First-principles data

Crystal; Symmetry; System; Theory; Calculated E_gap [eV]; measured
Ti2BaSrO6; Amm2; -; HSE06; 3.57; Ba0.5Sr0.5TiO3 (alloy, Pm-3m): optical gap 3.05 eV (film, spin-coated at 5500 rpm on Si(100), annealed 850 C, reflectance Tauc plot)
cubic calcium titanate; -; at p = 1.5 GPa; HSEsol; 3.28; CaTiO3 (orthorhombic perovskite, Pnma) at ambient pressure: band gap 3.5 eV
InGaN2; P3m1; -; GW (G₀W₀@PBE); 0.95; In0.5Ga0.5N (alloy, wurtzite, P63mc): band gap 1.75 eV (film, 295 K, optical absorption)
strontium orthovanadate; R-3m; +1.2% axial strain in the [0001] direction; vdW-DF; 3.49; unstrained Sr3V2O8 (rhombohedral, R-3m): optical gap 3.85 eV (fundamental absorption boundary, optical absorption)